crystal; space group; case; method; result; lab value
RbSc(SeO3)2; P63mc; -; DFT-r2SCAN; formation energy from the elements -1.9 eV atom⁻¹; -
BaGe2As2; P42mc; -; r2SCAN+rVV10; "mass density 5.43 g cm⁻³; formation energy with respect to competing phases -18 meV/atom; crystal binding energy relative to isolated atoms 3.93 eV atom⁻¹"; density 5.37 g/cm³ (single crystal, measured density)
dirubidium carbonate (Rb2CO3); P21/c; -; DFT-r2SCAN; formation energy from the elements -1.9 eV atom⁻¹; formation enthalpy -1136 kJ/mol (298 K)
K2Sr(O2)2; Ibam; -; DFT-r2SCAN; ε_elec from r2SCAN 2.63; -
Ra2ScNbO6 (radium scandium niobium oxide); I4/mmm; -; DFT-r2SCAN; atomic volume 15 Å^3/atom; -
CsTl2O2F3; R-3m; -; r2SCAN+rVV10; computed E_gap 0.8 eV; -
manganic fluoride (MnF3); P21/c; -; r2SCAN+U; atomic volume 13 Å^3/atom; MnF3 (C2/c): volume 12.55 Å³/atom (diffraction)
K2VCl4F2; C2/m; -; r2SCAN+rVV10; atomic volume 22 Å^3/atom; -
Ca2Be(BO3)2; C2; -; r2SCAN+rVV10; atomic volume 12 Å^3/atom; -
CsTi2Cl7; P2/c; -; DFT-PBE; atomic volume 29 Å^3/atom; volume 26.16 Å³/atom (diffraction)
Th2Rh9B6 (thorium rhodium boride); P6/mmm; -; DFT-r2SCAN; formation energy from the elements -0.7 eV atom⁻¹; -
Ba3Tm2S6 (barium thulium sulfide); I4/mmm; -; DFT-HSE06; "mass density 4.80 g cm⁻³; formation energy with respect to competing phases 87 meV/atom"; -
La3Pd3In3H2 (lanthanum palladium indium hydride); P-62m; no spin; DFT-r2SCAN; atomic volume 20 Å^3/atom; -
titanium(II) selenide (TiSe); Pnma; -; DFT-PBE; formation energy from the elements -1.1 eV atom⁻¹; TiSe (phase not stated): formation enthalpy -1.15 eV/atom (298.15 K, provisional value, uncertainty 42 kJ/mol, phase homogeneity range uncertain, calorimetry)
KNa5O3 (potassium sodium oxide); R-3m; -; r2SCAN+rVV10; bulk modulus K 22 GPa; -
Na3V2O5; P-1; -; DFT-r2SCAN; computed E_gap 0.0 eV; -